Q: What does HSEsol give for a (100) thin film of MgYAl4 (~9 Å thick ({11-20} of the parent hexagonal lattice), outermost Mg replaced by Ag)?
A: The work function is 4.06 eV.

Q: What does PBEsol give for a C_N center in Y2NO (space group No. 166) (1 of 7 replaced)?
A: The density of states within about 0.4 eV of the Fermi level is 0.239 states/eV per atom.

Task: estimate the MACE-MPA-0 (machine-learned potential) result for an Al_Ge center (5-fold site) in LaNiGe3 (space group No. 107) (1 of 15 replaced).
Answer: substitution energy -0.08 eV

Task: estimate the r2SCAN result for a Vac_Mg (q = 0) center in Mg2Sc3Ni3 (space group No. 193) (supercell of 32 atoms).
Answer: density of states within about 0.4 eV of the Fermi level 0.746 states/eV per atom

Task: estimate the HSE06 result for the (010) surface of Ga2BP3 (space group Cm) (10.9 Å film).
Answer: calculated band gap 0.92 eV

Task: estimate the HSE06 result for La5CoAu2(100) (space group No. 55) (13.5 Å slab) (remark: doubtful: it includes the strain energy of another functional's geometry).
Answer: surface energy 0.64 J/m²

Q: What does PET-OMat-S (machine-learned potential) give for CoCu5Sn6 (space group No. 148)?
A: The lowest optical phonon at the zone centre (negative if imaginary) is 69.98 cm⁻¹.

Q: What does HSE06 give for CaAuAgIn (space group No. 216)?
A: The density of states within about 0.4 eV of the Fermi level is 0.330 states/eV per atom.

Task: estimate the TM result for NbS (space group P3m1).
Answer: density of states within about 0.4 eV of the Fermi level 0.616 states/eV per atom

Q: What does PBEsol give for RhNi3Al4 (space group No. 123)?
A: The density of states within about 0.2 eV of the Fermi level is 0.371 states/eV per atom, the shear modulus (Hill average) is 90.38 GPa, the Young's modulus (Hill average) is 232.7 GPa, the elastic constant C11 is 257.7 GPa, the elastic constant C12 is 145.8 GPa and the elastic constant C13 is 144.9 GPa.

Q: What does PBEsol give for a Vac_Pd (q = 0) center in MnPd2Ga (space group No. 139) (32-atom supercell, elemental reference states)?
A: The defect formation energy is 1.93 eV.

Task: estimate the r2SCAN result for Sr2Ta2O7 (space group Cmcm).
Answer: lattice constant a 3.964 Å, lattice constant b 27.37 Å, lattice constant c 5.713 Å, density 6.956 g/cm³, mean distance to the nearest neighbour 2.046 Å and mean distance from Ta to its 6 nearest neighbours 2.000 Å
Experimentally, it has a = 3.938, b = 27.199, c = 5.693 Å (on the paper's own axes).